DFT results

orthorhombic Al4NAs3 in Amm2 (+1% biaxial strain in the (010) plane) was studied in r2SCAN+rVV10, where its calculated band gap equals 0.00 eV.

Within r2SCAN+D3(BJ), rhombohedral NaRhF6 in R-3 (-1.6% biaxial strain in the (0001) plane) is found to have a volume per atom of 13.3 Å^3/atom.

rhombohedral In7P2As4Sb in R3m was studied in AM05 (remark: doubtful: it includes the strain energy of another functional's geometry), where its E_f equals -0.17 eV atom⁻¹.

tetragonal ordered Mg0.4Zn0.6O in I-4m2 was studied in DFT-LDA, where its harmonic average of the effective mass of holes over crystal directions equals 0.877 m0.

Hg2Zn3S4Se in I-4m2 was studied in GGA-PBEsol, where its average electron effective mass equals 0.06 m0.

orthorhombic Ba2Bi2O5 in Ima2 was studied in MACE-MPA-0 (machine-learned potential), where its volume per atom equals 20.3 Å^3/atom.

Ca4Al3GaAs4O4 in P1 was studied in r²SCAN, where its harmonic average of the effective mass of holes over crystal directions equals 0.765 m0.

Within AM05, rhombohedral CdScAsS in R3m is found to have a volume per atom of 26.5 Å^3/atom.

Within DFT-LDA, tetragonal YOs2Si2 in I4/mmm is found to have a volume per atom of 16.1 Å^3/atom.

Mg2Cd2STe3 in Cm was studied in HSE, where its calculated smallest direct gap equals 2.049 eV and its harmonic average of the effective mass of holes over crystal directions equals 0.377 m0.

CrTiSi3C5 in P3m1 was studied in r²SCAN, where its calculated band gap equals 0.33 eV.

PdSbAs in Pmn21 (-0.8% biaxial strain in the (001) plane) was studied in GGA-PBEsol, where its average DOS within approximately ±0.2 eV of the Fermi level equals 0.414 states/eV per atom, its strain-induced change in total energy equals 1.690 meV per atom and its average in-plane normal stress (+ tensile, − compressive) equals -1.597 GPa.

CoPt4 in I4/m was studied in PBEsol+SOC, where its average DOS within approximately ±0.2 eV of the Fermi level equals 1.332 states/eV per atom, its maximum spin magnetic moment on a single atom equals 1.961 μB and its max. abs. orbital moment on a single atom equals 0.040 μB.

Within rMS-RPBEl, tetragonal TiNbWAl in I4/mmm is found to have an average DOS within approximately ±0.4 eV of the Fermi level of 0.593 states/eV per atom and an alloy formation enthalpy from the P4/mmm parent compounds Ti2WAl and Nb2WAl of -23.98 meV per atom.

LaAu2AgAl2 in P-3m1 was studied in r²SCAN, where its D_calc equals 9.363 g/cm³, its average nearest-neighbor distance ⟨d_NN⟩ equals 2.742 Å, its a-axis lattice constant equals 4.433 Å, its cell length c equals 7.240 Å and its mean distance between the lanthanum site and the 14 closest atoms equals 3.433 Å.

Fe7Ga in I4/mmm (+3% biaxial strain in the (110) plane, other dimensions held) was studied in AM05, where its average DOS within approximately ±0.2 eV of the Fermi level equals 0.679 states/eV per atom, its near-E_F spin polarization equals -36.76 % and its maximum spin magnetic moment on a single atom equals 2.496 μB.

Within HSE, Cu2TeF6 in P-31m is found to have an E_f of -1.60 eV atom⁻¹.

Within DFT-LDA, Zn2Y in Fd-3m is found to have an average DOS within approximately ±0.2 eV of the Fermi level of 0.663 states/eV per atom.

orthorhombic YWO4 in Cmmm (-3% biaxial strain in the (001) plane) was studied in PET-OMAD-S (machine-learned potential), where its volume per atom equals 12.5 Å^3/atom.

Within HSE, tetragonal AgLaCuGa2 in I-4m2 is found to have a calculated band gap of 0.00 eV.

trigonal yttrium sesquiselenide (Y2Se3) in P-3m1 was studied in GGA-PBEsol, where its calculated smallest direct gap equals 1.503 eV.

Within DFT-LDA, Y2RuCo3 in R-3m (on the lattice of Sc2RuCo3) is found to have a net spin moment of 0.00 μ_B/atom.

Within r²SCAN, tetragonal PtPd2Au in P4/mmm (on the lattice of PtPd2Cu) is found to have a ρλ perpendicular to the c-axis of 5.641 10⁻¹⁶ Ω m² and a (ρλ)_c of 5.893 10⁻¹⁶ Ω m².

TiAg3 in P63/mmc (+1% biaxial strain in the (0001) plane) was studied in HSE03, where its average DOS within approximately ±0.2 eV of the Fermi level equals 0.486 states/eV per atom, its near-E_F spin polarization equals 17.68 % and its maximum spin magnetic moment on a single atom equals 1.546 μB.

Experiment gives GeO2 (rutile, P42/mnm) a highest zone-centre phonon of 870 cm⁻¹ (single crystal, nonpolarized backscattering Raman). Within vdW-DF3-opt1, tetragonal germanium oxide (GeO2) in I4_1/amd (remark: without LO-TO splitting) is found to have a highest-frequency Γ mode without LO–TO splitting of 788 1/cm.

tetragonal TiNiCu in I4mm was studied in GGA-PBEsol, where its average DOS within approximately ±0.2 eV of the Fermi level equals 0.473 states/eV per atom, its Fermi-surface average of v_F equals 3.534 10⁵ m/s, its free-carrier plasma energy averaged over all directions equals 3.872 eV, its free-carrier plasma energy in the ab plane equals 4.109 eV, its c-axis Drude plasma frequency equals 3.346 eV and its bulk resistivity × MFP, directional mean equals 13.36 10⁻¹⁶ Ω m².

KNaCdSiS2Se2 in P1 was studied in r2SCAN+D3(BJ), where its harmonic average of the effective mass of holes over crystal directions equals 0.903 m0.

In the lab, VMoO5 (P4/n) shows a band gap of 1.6 eV (photoacoustic spectroscopy). tetragonal vanadyl molybdate (VMoO5) in P4/n was studied in rVV10, where its calculated band gap equals 0.00 eV.

Within MACE-MPA-0 (machine-learned potential), orthorhombic V6Mo3ZnRu2 in Immm is found to have an incompressibility of 244 GPa.

Within PET-MAD-S 1.6 (machine-learned potential), monoclinic Bi2InTe4Cl in C2/m is found to have a G_VRH of 11.29 GPa, an E_VRH of 29.23 GPa, a highest Gamma-point phonon wavenumber of the calculated cell of 171.6 1/cm, a Poisson's ratio (Hill) of 0.294, a longitudinal sound velocity v_l (polycrystalline) of 2.406 km/s and a speed of sound (shear waves, polycrystal) of 1.300 km/s.

Within r2SCAN+rVV10, In4SSe in C2/m (remark: without LO-TO splitting) is found to have a highest-frequency Γ mode without LO–TO splitting of 180 1/cm.

Within MACE-MPA-0 (machine-learned potential), SrMgAg2 in R-3m is found to have an elastic stiffness constant C44 of 14.08 GPa, a Poisson's ratio (Hill) of 0.259, a longitudinal sound velocity v_l (polycrystalline) of 3.192 km/s, a speed of sound (shear waves, polycrystal) of 1.820 km/s and a Debye temperature (elastic) of 200.9 K.